When VPbO$_{2}$ in R-3m is calculated with MACE-MPA-0 (machine-learned potential), the cell volume per atom is 15 Å3/atom. When CaAu$_{2}$Sn$_{7}$ in I4/mmm (ε_[001] = +1.5%, uniaxial) is calculated with r2SCAN, the cell volume per atom is 26 Å3/atom. We ran PET-OMAD-S (machine-learned potential) on Ba2TiTaO6 in Fm-3m and found that its cell volume per atom is 13 Å3/atom. When Co$_{4}$AgSn$_{5}$ in P4/mmm is calculated with PET-OMat-S (machine-learned potential), the cell volume per atom is 17 Å3/atom. We ran MS2 on Sc$_{2}$AsBi in P4/mmm and found that its cell volume per atom is 24 Å3/atom. We ran r2SCAN on ordered Mg$_{0.5}$Zn$_{0.5}$O in P3m1 (ε_[11-20] = -3%, uniaxial) and found that its cell volume per atom is 12 Å3/atom. When MnNi2 in P21/m (+3% uniaxial strain along [100]) is calculated with SevenNet-0 (machine-learned potential), the cell volume per atom is 11 Å3/atom. When Sn$_{2}$Pb$_{2}$GeSTe$_{4}$ in Imm2 is calculated with PBEsol, the cell volume per atom is 30 Å3/atom. We ran r2SCAN+D3(BJ) on Sn2S3Se in P-1 and found that its cell volume per atom is 24 Å3/atom. We ran r2SCAN on RbLiIrCl$_{6}$ in P-31c and found that its cell volume per atom is 28 Å3/atom. We ran PBEsol on HfW4Si3C8 in P3m1 (-1.5% biaxial strain in the (0001) plane) and found that its cell volume per atom is 12 Å3/atom. When Sr$_{4}$Li$_{3}$AgTe$_{4}$F$_{4}$ in I-42m (ε_[110] = -2%, uniaxial) is calculated with PBEsol, the cell volume per atom is 21 Å3/atom. When AuGaSTe in R3m is calculated with r2SCAN+D3(BJ), the cell volume per atom is 24 Å3/atom. When W$_{5}$Mo$_{7}$ in P2/m ((001) biaxial strain, ε = +2%) is calculated with r2SCAN, the cell volume per atom is 16 Å3/atom. We ran PBEsol on Mg$_{3}$Nb$_{2}$O$_{8}$ in C2/m (ε_[100] = -1%, uniaxial) and found that its cell volume per atom is 12 Å3/atom. We ran HSE06 on BaGa$_{2}$B$_{2}$O$_{7}$ in Cmcm and found that its cell volume per atom is 12 Å3/atom. Experiment gives it a volume of 12.36 Å³/atom (diffraction). We ran PET-OMAD-S (machine-learned potential) on Hf$_{2}$CS MAX phase in P6$_{3}$/mmc and found that its cell volume per atom is 14 Å3/atom. When PtNi$_{2}$Cu$_{2}$Al$_{5}$ in P4mm is calculated with r2SCAN, the cell volume per atom is 13 Å3/atom. We ran PBEsol on In$_{3}$TiSn$_{2}$O$_{6}$ in C2/m (ordering with C2/m symmetry, 67% of pairs unlike) and found that its cell volume per atom is 15 Å3/atom. When C$_{4}$H$_{5}$N$_{3}$O$_{2}$ in P1 (at p = 6 GPa) is calculated with r2SCAN+D4, the cell volume per atom is 8 Å3/atom. As measured, C4H5N3O2 (P1) at ambient pressure has a volume of 9.69 Å³/atom (105 K, diffraction). We ran HSE06 on epsilon-iron monosilicide in P2$_{1}$3 (ε_[110] = +3%, uniaxial) and found that its cell volume per atom is 11 Å3/atom. We ran PBEsol on Zn$_{4}$InAlO$_{7}$ in P6$_{3}$/mmc (ε_[1-100] = -2.4%, uniaxial) and found that its cell volume per atom is 11 Å3/atom. When Hf$_{3}$Zr$_{3}$Ge$_{2}$Si in P-62m is calculated with r2SCAN, the cell volume per atom is 20 Å3/atom. We ran PBEsol on RhPdAs in P-62m and found that its cell volume per atom is 15 Å3/atom.